Calculated properties

## wulfenite (PbMoO4) in I41/a, No. 88, under 6 GPa pressure
PET-OMAD-S (machine-learned potential) results
mean lattice thermal conductivity at 300 K: 2.240 W/(m K)
lattice thermal conductivity across the c axis at 300 K: 2.345 W/(m K)
lattice thermal conductivity along the c axis at 300 K: 2.030 W/(m K)
mean lattice thermal conductivity at 300 K with a single isotope of each element: 2.248 W/(m K)
measured: PbMoO4 (I41/a) at ambient pressure: thermal conductivity 1.5 W/(m K) (295 K, quoted from Pinnow et al.), thermal conductivity 1.5 W/(m K) (along c); PbMoO4 (scheelite, I41/a) at ambient pressure: thermal conductivity 1.5 W/(m K) (single crystal, 298 K)

## B7N6As in R3m
HSE06 results
energy of formation: -0.83 eV/atom